BLYP predicts that ZrTiNi [P4/nmm] has an electronic density of states near the Fermi level (within about 0.2 eV) of 1.167 states/eV per atom.
r²SCAN+D3(BJ) predicts that Mo3S3Se2Te [Cm] (+1.5% biaxial strain in the (001) plane) has a lowest ω<sub>opt</sub>(Γ) (< 0 if imaginary) of 93.51 cm⁻¹.
vdW-DF-cx gives L21 Co<sub>2</sub>MnGa an electronic density of states near the Fermi level (within about 0.2 eV) of 0.584 states/eV per atom, an average band velocity magnitude at E<sub>F</sub> of 1.852 10⁵ m/s, a spin polarization near E<sub>F</sub> of 73.30 % and a largest atomic spin magnetic moment of 2.694 μB. In experiments on Co2MnGa (Fm-3m), the ordered moment is 3 μB (L21, for Mn).
rVV10 predicts that paraguanajuatite (Bi<sub>2</sub>Se<sub>3</sub>) (uniaxially strained by -1.5% along [0001]) has a cell volume per atom of 29.7 Å³ per atom. In experiments on unstrained Bi2Se3 (R-3m), the volume is 28.38 Å³/atom (diffraction).
AFQMC gives NaBC [P63/mmc] an atomization energy per atom of 4.951 eV atom⁻¹.
TASK gives MgTlInCl4 [Cm] (remark: doubtful) a hole effective mass m<sub>h</sub>* harmonically averaged over directions of 1.988 m₀.
HSE06 predicts that Sr<sub>4</sub>GeS<sub>5</sub> [I4] (pressurized to 1 GPa) has a relative volume change of -1.985 %.
PET-MAD-S 1.6 (machine-learned potential) gives ZrAgIn [F-43m] a cell volume per atom of 22.8 Å³ per atom.
r²SCAN gives Pt<sub>2</sub>RhZn [Pmm2] a formation energy of -0.23 eV atom⁻¹.
PBEsol gives CuAuAgIn [I-4m2] a formation energy of -0.07 eV atom⁻¹.
r²SCAN predicts that CuZn<sub>2</sub>GaTe<sub>4</sub> [I-42m] (under biaxial strain of +0.8% in the (100) plane) has a cell volume per atom of 28.1 Å³ per atom.
PET-OMat-S (machine-learned potential) gives RhCo4 [R-3m] a cell volume per atom of 11.7 Å³ per atom.